Calculated properties

PET-MAD-S 1.6 (machine-learned potential) gives SrLaAuSi3 (Amm2, #38) a formation energy of -0.7 eV/atom.

HSEsol gives BaSrRuSnO6 (I-4) a magnetic moment of 0.2 μB/atom.

r²SCAN gives PbCdSSe (P3m1) (-1% uniaxial strain along [11-20]) a lattice constant a of 4.069 Å, a lattice constant c of 7.009 Å, a density of 7.170 g/cm³, a mean distance to the nearest neighbour of 2.845 Å, a shortest distance from S to its first shell of neighbours of 2.738 Å and a longest distance from S to its first shell of neighbours of 3.054 Å.

LAK predicts that Ba3HfZr2O9 (Cmmm, #65) (at the lattice parameters of Ba3HfTi2O9) has a calculated smallest direct gap of 4.367 eV.

Experimentally, TiO2 (rutile, P42/mnm) at ambient pressure has a density of 4.23 g/cm³ (natural mineral). PBEsol gives cubic TiO2 (Fm-3m, #225) (P = 6 GPa) a lattice constant a of 4.752 Å, a density of 4.944 g/cm³, a mean distance to the nearest neighbour of 2.058 Å and a mean distance from the Ti site to its 8 nearest neighbours of 2.058 Å.

MACE-MPA-0 (machine-learned potential) gives KScSn2O6 (Amm2, #38) a shear modulus (Hill average) of 60.40 GPa, a Young's modulus (Hill average) of 154.8 GPa, a Poisson's ratio (Hill average) of 0.281, a longitudinal speed of sound in a polycrystal of 6.297 km/s, a transverse speed of sound in a polycrystal of 3.474 km/s and an elastic Debye temperature of 479.9 K.

PW91 predicts that Y2TaAsO8 (Cm, #8) (ε_biax = -3% in the (100) plane) has a calculated smallest direct gap of 3.247 eV.

r2SCAN+D3(BJ) predicts that beta-Sn3N4 (P6_3/m, #176) (ε_biax = +3% in the (0001) plane) (remark: without LO-TO splitting) has a highest zone-center phonon of 750 cm-1.

r2SCAN+rVV10 gives FePdCo2 (I4/mmm, #139) a magnetic moment of 1.8 μB/atom.

When LaAlO3 (amorphous) is measured, the band gap is 5.6 eV. r²SCAN gives LaAlO3 (I4/mcm, #140) a calculated band gap of 4.1 eV.

MACE-MPA-0 (machine-learned potential) gives spinel CdIn2O4 (Fd-3m) a lowest optical phonon at the zone centre (negative if imaginary) of 78.86 cm⁻¹.

Measurements on CrN (Fm-3m) find a volume of 8.92 Å³/atom (diffraction). PET-OMat-S (machine-learned potential) predicts that CrN (P6_3/mmc, #194) has a volume of 8 Å³/atom.